Simulation summary

## InCuO [P-42m]
PBE results
calculated band gap: 0.0 eV

## Bi2MnEu [P4/nmm, tetragonal], using the CaMnBi2 cell parameters
PBEsol results
maximum atom-resolved spin moment: 6.534 Bohr magnetons
measured: unstrained Bi2MnEu (tetragonal layered, I4/mmm): ordered moment = 6.4 μB (single crystal, for Eu, 1.4 K, high-field magnetisation)

## Ca3Mn2Zn2P4 [C2/m]
PBE results
E_f: -0.6 eV/atom

## NbHf3O8 [Pm-3m, cubic], (001) in-plane biaxial strain of +3%, no out-of-plane cell relaxation
r²SCAN results
calculated band gap: 0.0 eV